Calculated properties

1. BiSb₃Te₆ (space group Cm), neutral V_Te (site 4 of 6), 30-atom cell: HSEsol calculated widest gap near the Fermi level 0.218 eV, calculated gap between filled and empty levels 0.218 eV; vs experiment: undoped BiSb3Te6 (alloy, R-3m): band gap = 0.17 eV (FTIR absorption edge)
2. HfNI (space group R-3m), sheet, 2 layers: PBE+D3(BJ) cleavage energy 0.4 J/m2
3. In₂SeS (space group Pmn2₁), (100) facet, 4.0 Å film: DFT-LDA calculated smallest direct gap 1.294 eV
4. indium aluminum nitride (InAlN₂) (space group Pmn2₁), (100) facet, 4.9 Å film: PET-MAD-S 1.6 (machine-learned potential) surface energy 1.8 J/m2
5. RuNiGeSi (space group Pmn2₁): SevenNet-l3i5 (machine-learned potential) bulk modulus 189 GPa
6. body-centered cubic molybdenum, (111) facet, 7.2 Å film: PET-MAD-S 1.6 (machine-learned potential) surface energy 3.4 J/m2; vs experiment: Mo (Im-3m): mean surface energy = 1.96 J/m² (solid at melting point)
7. SiGeN₂O (space group Cc): r²SCAN density 3.751 g/cm³, mean distance to the nearest neighbour 1.692 Å, lattice constant a 9.127 Å, lattice constant b 5.634 Å, lattice constant c 4.984 Å, β of the conventional cell 90.74 °
8. VSn₂S₂Se₄ (space group C2/m): PBE+D3(BJ) net moment 0.1 μB/atom